Computed values

trigonal GeSb2Te4 | rev-vdW-DF2 | lattice constant a: 4.301 Å | lattice constant c: 39.32 Å | density: 6.538 g/cm³ | mean distance to the nearest neighbour: 3.014 Å | shortest distance from Ge to another atom: 2.974 Å; vs lab value: a = 4.25, c = 41 Å (trigonal), density 6.467 g/cm³ (stable, layered, calculated from lattice parameters)
trigonal CaCdZnO3 [P3m1], -4.5% isotropic strain within the (0001) plane | PBEsol | lattice constant a: 3.355 Å | lattice constant c: 17.64 Å | density: 5.135 g/cm³ | mean distance to the nearest neighbour: 2.057 Å | shortest distance from Ca to its first shell of neighbours: 2.135 Å | longest distance from Ca to its first shell of neighbours: 2.237 Å
tetragonal GeBiSbTe4 [I-4m2] | PBEsol | lattice constant a: 6.067 Å | lattice constant c: 11.89 Å | density: 6.934 g/cm³ | mean distance to the nearest neighbour: 2.984 Å
trigonal Mg2CdZn3Se6 [P3m1], -0.5% isotropic strain within the (11-20) plane | PBEsol | lattice constant a: 4.084 Å | lattice constant c: 20.16 Å | density: 4.717 g/cm³ | mean distance to the nearest neighbour: 2.479 Å | shortest distance from Zn to its first shell of neighbours: 2.433 Å | longest distance from Zn to its first shell of neighbours: 2.482 Å
phenacite-type Ge3N4, relaxed from P63/m | PBE | lattice constant a: 8.157 Å | lattice constant c: 3.124 Å | density: 5.054 g/cm³ | mean distance to the nearest neighbour: 1.860 Å | shortest distance from Ge to another atom: 1.858 Å; vs lab value: a = 8.038, c = 3.074 Å (β); Ge3N4 (phase not stated): density 5.25 g/cm³ (300 K)
rhombohedral TiBiFe2O6 [R3] | PBE | lattice constant a: 5.333 Å | lattice constant c: 14.36 Å | density: 6.541 g/cm³ | mean distance to the nearest neighbour: 1.995 Å | shortest distance from O to its first shell of neighbours: 1.935 Å | longest distance from O to its first shell of neighbours: 2.290 Å
monoclinic HfZrCl8 [P2] | PBE+D3(BJ) | lattice constant a: 6.191 Å | lattice constant b: 7.372 Å | lattice constant c: 6.307 Å | density: 3.370 g/cm³ | mean distance to the nearest neighbour: 2.388 Å | β of the conventional cell: 108.7 °
CsRbMg2Cl6 [P-6m2], -3% biaxial strain in the (0001) plane | PBE | lattice constant a: 7.116 Å | lattice constant c: 6.274 Å | density: 2.895 g/cm³ | mean distance to the nearest neighbour: 2.719 Å | shortest distance from Cl to its first shell of neighbours: 2.508 Å | longest distance from Cl to its first shell of neighbours: 2.510 Å
orthorhombic SnGeO4 [Cmmm] | PBEsol | lattice constant a: 6.450 Å | lattice constant b: 6.562 Å | lattice constant c: 3.060 Å | density: 6.547 g/cm³ | mean distance to the nearest neighbour: 1.929 Å | shortest distance from Sn to its first shell of neighbours: 2.036 Å
NbSe2, two-dimensional crystal | PBEsol | lattice constant a: 3.421 Å | mean distance to the nearest neighbour: 2.588 Å | height between the outermost atoms: 3.345 Å | shortest distance from Nb to its first shell of neighbours: 2.588 Å | longest distance from Nb to its first shell of neighbours: 2.588 Å
orthorhombic HfVN2 [Pmmm], -0.75% isotropic strain within the (001) plane | PBE | lattice constant a: 3.076 Å | lattice constant b: 3.111 Å | lattice constant c: 4.390 Å | density: 10.18 g/cm³ | mean distance to the nearest neighbour: 2.188 Å | shortest distance from N to its first shell of neighbours: 2.188 Å
orthorhombic CaTiO3 [Pnma], +0.5% uniaxial strain parallel to [001] | PBEsol | lattice constant a: 5.422 Å | lattice constant b: 7.576 Å | lattice constant c: 5.357 Å | density: 4.103 g/cm³ | mean distance to the nearest neighbour: 2.024 Å | shortest distance from Ca to its first shell of neighbours: 2.325 Å; vs lab value: CaTiO3 (perovskite, Pnma): a = 3.81 Å (idealised cubic cell, true symmetry lower, on the paper's own axes); unstrained CaTiO3 (perovskite, Pnma): density 4 g/cm³ (specific gravity)
W4S5Se3 [Pm], Pm order with 25% unlike pairs | PBE+D3(BJ) | lattice constant a: 5.538 Å | lattice constant b: 3.198 Å | lattice constant c: 12.38 Å | density: 8.581 g/cm³ | mean distance to the nearest neighbour: 2.439 Å | β of the conventional cell: 90.01 °
trigonal AgIn [P3m1], +2.4% isotropic strain within the (0001) plane | r2SCAN | lattice constant a: 3.296 Å | lattice constant c: 18.27 Å | density: 8.603 g/cm³ | mean distance to the nearest neighbour: 2.922 Å | shortest distance from In to its first shell of neighbours: 2.939 Å | longest distance from In to its first shell of neighbours: 3.296 Å
Ti3V2CN4 [R-3m] | LDA | lattice constant a: 2.926 Å | lattice constant c: 35.77 Å | density: 5.891 g/cm³ | mean distance to the nearest neighbour: 2.062 Å | shortest distance from C to its first shell of neighbours: 2.029 Å | longest distance from C to its first shell of neighbours: 2.029 Å
rhombohedral Cs4HfZrI12 [R-3m] | PBEsol | lattice constant a: 8.159 Å | lattice constant c: 39.89 Å | density: 5.034 g/cm³ | mean distance to the nearest neighbour: 3.112 Å | shortest distance from I to its first shell of neighbours: 2.828 Å | longest distance from I to its first shell of neighbours: 2.846 Å
orthorhombic NaYCr2O6 [Pmn2_1] | PBE+U | lattice constant a: 7.462 Å | lattice constant b: 5.484 Å | lattice constant c: 5.246 Å
trigonal CoNi2Si6 [P-3m1], +2.4% uniaxial strain parallel to [0001] | PBEsol | lattice constant a: 3.762 Å | lattice constant c: 9.461 Å | density: 4.938 g/cm³ | mean distance to the nearest neighbour: 2.303 Å | shortest distance from Co to its first shell of neighbours: 2.294 Å | longest distance from Co to its first shell of neighbours: 2.301 Å
hexagonal HfRhGe [P-62m] | r2SCAN | lattice constant a: 6.572 Å | lattice constant c: 3.910 Å | density: 12.06 g/cm³ | mean distance to the nearest neighbour: 2.604 Å | shortest distance from Ge to its first shell of neighbours: 2.517 Å | longest distance from Ge to its first shell of neighbours: 2.800 Å; vs lab value: a = 6.591, c = 3.882 Å (X-ray powder diffraction)
monoclinic Ga2Al3NP4 [Cm], -1.5% isotropic strain within the (100) plane | PBEsol | lattice constant a: 12.31 Å | lattice constant b: 3.650 Å | lattice constant c: 8.968 Å | density: 3.389 g/cm³ | mean distance to the nearest neighbour: 2.172 Å | shortest distance from N to its first shell of neighbours: 1.915 Å
rhombohedral Co2PtNi2 [R-3m], +1.6% isotropic strain within the (0001) plane | PBEsol | lattice constant a: 2.612 Å | lattice constant c: 30.24 Å | density: 12.00 g/cm³ | mean distance to the nearest neighbour: 2.461 Å | shortest distance from Pt to its first shell of neighbours: 2.612 Å | longest distance from Pt to its first shell of neighbours: 2.634 Å
monoclinic SnSiGe [Cm], -0.8% isotropic strain within the (100) plane | PBE | lattice constant a: 13.91 Å | lattice constant b: 4.172 Å | lattice constant c: 5.924 Å | density: 4.672 g/cm³ | mean distance to the nearest neighbour: 2.489 Å | shortest distance from Ge to its first shell of neighbours: 2.422 Å
Sr2TiN2Br2 [I4/mmm], +1.6% uniaxial strain along [001] | PBEsol | lattice constant a: 4.104 Å | lattice constant c: 16.48 Å | density: 4.918 g/cm³ | mean distance to the nearest neighbour: 2.432 Å | shortest distance from N to its first shell of neighbours: 2.052 Å | longest distance from N to its first shell of neighbours: 2.052 Å
CSi5N8 [I-4], -1% uniaxial strain along [001] | PBEsol | lattice constant a: 6.390 Å | lattice constant c: 6.102 Å | density: 3.525 g/cm³ | mean distance to the nearest neighbour: 1.644 Å | shortest distance from C to its first shell of neighbours: 1.528 Å | longest distance from C to its first shell of neighbours: 1.528 Å
monoclinic Ti2Mo3Ni [Cm] | PBE | lattice constant a: 9.275 Å | lattice constant b: 2.652 Å | lattice constant c: 8.454 Å | density: 7.996 g/cm³ | mean distance to the nearest neighbour: 2.629 Å | β of the conventional cell: 118.0 °
monoclinic Co3ZnF8 [P2/m], -3% uniaxial strain parallel to [010] | PBE | lattice constant a: 4.802 Å | lattice constant b: 3.125 Å | lattice constant c: 9.581 Å | density: 4.553 g/cm³ | mean distance to the nearest neighbour: 2.046 Å | shortest distance from F to its first shell of neighbours: 2.038 Å
monoclinic TiHfCN [Cm] | r2SCAN | lattice constant a: 10.44 Å | lattice constant b: 3.158 Å | lattice constant c: 5.430 Å | density: 9.522 g/cm³ | mean distance to the nearest neighbour: 2.171 Å | β of the conventional cell: 100.5 °
orthorhombic Fe4Co3Ni [Cmmm], -0.75% uniaxial strain parallel to [010] | PBE | lattice constant a: 5.675 Å | lattice constant b: 11.18 Å | lattice constant c: 2.893 Å | density: 8.300 g/cm³ | mean distance to the nearest neighbour: 2.456 Å | shortest distance from Ni to its first shell of neighbours: 2.475 Å
monoclinic WTi3Si2Ge2 [Pm] | r2SCAN | lattice constant a: 4.924 Å | lattice constant b: 3.053 Å | lattice constant c: 8.172 Å | density: 7.149 g/cm³ | mean distance to the nearest neighbour: 2.635 Å | β of the conventional cell: 90.34 °
ZrNbMn [Imma] | PBE | lattice constant a: 5.299 Å | lattice constant b: 5.521 Å | lattice constant c: 7.093 Å | density: 7.653 g/cm³ | mean distance to the nearest neighbour: 2.708 Å
Cr3TaCN3 [P3m1], +1.6% uniaxial strain along [0001] | PBEsol | lattice constant a: 2.750 Å | lattice constant c: 10.73 Å | density: 9.239 g/cm³ | mean distance to the nearest neighbour: 2.044 Å | shortest distance from N to its first shell of neighbours: 2.017 Å | longest distance from N to its first shell of neighbours: 2.200 Å
GePb3C3Sn [Pm] | PBEsol | lattice constant a: 6.811 Å | lattice constant b: 3.768 Å | lattice constant c: 6.844 Å | density: 8.509 g/cm³ | mean distance to the nearest neighbour: 2.305 Å | β of the conventional cell: 109.4 °